First-principles data

HISS gives MgNi2Al (space group P4/mmm) a lowest zone-center optical phonon frequency (negative if imaginary) of 165.4 cm⁻¹.

DFT (PBEsol) predicts that Zn2Au2La (space group #139) (+1.5% strain along [001], no Poisson relaxation) has a lowest zone-center optical phonon frequency (negative if imaginary) of 56.96 cm⁻¹.

r2SCAN+D3(BJ) predicts that tetragonal CHN (space group #107) has a lowest zone-center optical phonon frequency (negative if imaginary) of 217.1 cm⁻¹.

HSE06 hybrid DFT predicts that LiB (space group P63/mmc) has a lowest zone-center optical phonon frequency (negative if imaginary) of 101.3 cm⁻¹.

PET-OMat-S (machine-learned potential) predicts that Ir3Mo (space group #194) has a lowest zone-center optical phonon frequency (negative if imaginary) of 84.53 cm⁻¹.

DFT (PBEsol) predicts that hcp Ag (applied [11-20]–[0001] shear of +1.5%) has a lowest zone-center optical phonon frequency (negative if imaginary) of 68.28 cm⁻¹.

r2SCAN meta-GGA predicts that VSi2 (space group Fddd) has a lowest zone-center optical phonon frequency (negative if imaginary) of 208.0 cm⁻¹.

MEAM (force field) gives Al3Fe4 (space group #139) (uniaxial strain ε = +3% along [001]) a lowest zone-center optical phonon frequency (negative if imaginary) of 98.51 cm⁻¹.

DFT-LDA predicts that w-BN (space group P63mc) (+3.38% shear strain between [1-100] and [11-20]) has a lowest zone-center optical phonon frequency (negative if imaginary) of 473.5 cm⁻¹, a direction-averaged optical dielectric constant of 4.581 and a mean long-wavelength refractive index of 2.140. In the lab, unstrained BN (F-43m) shows a refractive index of 2.1 (300 K, infrared). In the lab, unstrained BN (phase not stated) shows an electronic permittivity of 4.5.

PET-OMat-S (machine-learned potential) predicts that AgNiTi4 (space group #123) (lattice parameters set to Ti4NiCu values) has a lowest zone-center optical phonon frequency (negative if imaginary) of 105.6 cm⁻¹.

r2SCAN meta-GGA gives CrW3 (space group #65) a lowest zone-center optical phonon frequency (negative if imaginary) of 99.56 cm⁻¹.

DFT (PBEsol) gives Cd4LaY (space group F-43m) a lowest zone-center optical phonon frequency (negative if imaginary) of 60.55 cm⁻¹.

r2SCAN meta-GGA gives RuMoVTa (space group #99) (+1.5% isotropic strain within the (100) plane) a lowest zone-center optical phonon frequency (negative if imaginary) of 119.0 cm⁻¹.

SevenNet-0 (machine-learned potential) predicts that TaAsS (space group #14) (remark: doubtful: it relaxed to a cell whose proportions differ from the given one's by over 8%) has a lowest zone-center optical phonon frequency (negative if imaginary) of 23.84 cm⁻¹.

MACE-MPA-0 (machine-learned potential) gives ScK2RbBr6 (space group #146) a lowest zone-center optical phonon frequency (negative if imaginary) of 33.22 cm⁻¹.

MACE-MPA-0+D3(BJ) (machine-learned potential) predicts that ZnSn3O4 (space group #38) (-3% isotropic strain within the (001) plane) has a lowest zone-center optical phonon frequency (negative if imaginary) of 47.78 cm⁻¹.

PET-OMat-S (machine-learned potential) predicts that V3Re (space group P4/mmm) has a lowest zone-center optical phonon frequency (negative if imaginary) of 147.9 cm⁻¹.

DFT (PBEsol) gives CdLiKO2 (space group #156) a lowest zone-center optical phonon frequency (negative if imaginary) of 99.75 cm⁻¹.

DFT (PBEsol) predicts that CdLaSi2 (space group #164) has a lowest zone-center optical phonon frequency (negative if imaginary) of 48.46 cm⁻¹.

r2SCAN meta-GGA predicts that InY5N6 (space group #10) has a lowest zone-center optical phonon frequency (negative if imaginary) of 90.36 cm⁻¹.

rVV10 gives In2Sb2S3Se3 (space group #160) (under biaxial strain of +2% in the (0001) plane, other dimensions fixed) a lowest zone-center optical phonon frequency (negative if imaginary) of 12.56 cm⁻¹.

rVV10 gives TaTi2S5Se (space group #156) (at 3 gigapascals) a lowest zone-center optical phonon frequency (negative if imaginary) of 35.22 cm⁻¹.

HSE06 hybrid DFT predicts that Cs5AuO2Se (space group P4/mmm) has a lowest zone-center optical phonon frequency (negative if imaginary) of 26.97 cm⁻¹.

DFT (PBEsol) gives MnMgC2O6 (space group #148) (under biaxial strain of -1.5% in the (10-10) plane, other dimensions fixed) a lowest zone-center optical phonon frequency (negative if imaginary) of 169.3 cm⁻¹.

DFT (PBEsol) predicts that Nb5Hf (space group C2/m) (-1.5% uniaxial strain along [100], other dimensions held) has a lowest zone-center optical phonon frequency (negative if imaginary) of 96.05 cm⁻¹.

rVV10 predicts that ZrMoSe3Te (space group P3m1) (-0.5% biaxial strain in the (0001) plane) has a lowest zone-center optical phonon frequency (negative if imaginary) of 18.09 cm⁻¹.

DFT (PBEsol) predicts that Ga6P2AsSb3 (space group P3m1) (+3.6% uniaxial strain along [0001]) has a lowest zone-center optical phonon frequency (negative if imaginary) of 32.64 cm⁻¹.

DFT (PBEsol) gives AlNi7 (space group #139) (-1.5% isotropic strain within the (100) plane) a lowest zone-center optical phonon frequency (negative if imaginary) of 155.1 cm⁻¹.

DFT-LDA gives ClF (space group #14) (remark: doubtful: it relaxed to a cell whose proportions differ from the given one's by over 8%) a lowest zone-center optical phonon frequency (negative if imaginary) of 49.29 cm⁻¹.

DFT (PBEsol) predicts that IrPbF6 (space group #148) has a lowest zone-center optical phonon frequency (negative if imaginary) of 84.71 cm⁻¹.

HSE06 hybrid DFT predicts that Ca2N2Cl (space group #15) has a lowest zone-center optical phonon frequency (negative if imaginary) of 109.7 cm⁻¹.

HSE06 hybrid DFT gives ScGa2 (space group P6/mmm) a lowest zone-center optical phonon frequency (negative if imaginary) of 67.33 cm⁻¹.